DFT results

MACE-MPA-0 (machine-learned potential) run on MgSnS2 (P4/mmm) finished: volume = 21.9 Å³ per atom
PET-OMat-S (machine-learned potential) run on hcp Co (P63/mmc) finished: volume = 10.8 Å³ per atom [measured: volume 11.07 Å³/atom (diffraction)]
vdW-DF run on Si2N2O (Cmc21) finished: volume = 12.2 Å³ per atom [measured: volume 11.81 Å³/atom (diffraction)]
MACE-MPA-0 (machine-learned potential) run on Y2PCl3 (P4/mmm) finished: volume = 27.8 Å³ per atom
GFN1-xTB (tight binding) run on ordered Ga1.5Al0.5O3 (Cm), -3% biaxial strain in the (001) plane finished: volume = 10.6 Å³ per atom
PBE+U run on Eu2FeAl8 (P4/mmm) finished: volume = 19.2 Å³ per atom
rVV10 run on Sn3Si4C3Ge4 (R3m), at 4 GPa finished: volume = 18.1 Å³ per atom
DFT (r2SCAN) run on PdSe (P63/mmc), -1% uniaxial strain along [0001] finished: volume = 18.4 Å³ per atom [measured: unstrained PdSe (P42/mbc): volume 19.50 Å³/atom (153 K, diffraction)]
DFT (r2SCAN) run on Al3AsSb2 (Cc) finished: volume = 27.1 Å³ per atom
MACE-MPA-0 (machine-learned potential) run on ZrNbN2 (Imma) finished: volume = 11.6 Å³ per atom
DFT-PBEsol run on Cd2SSe (P3m1) finished: volume = 26.5 Å³ per atom
DFT-PBEsol run on Ag2NiSn (Pm) finished: volume = 16.3 Å³ per atom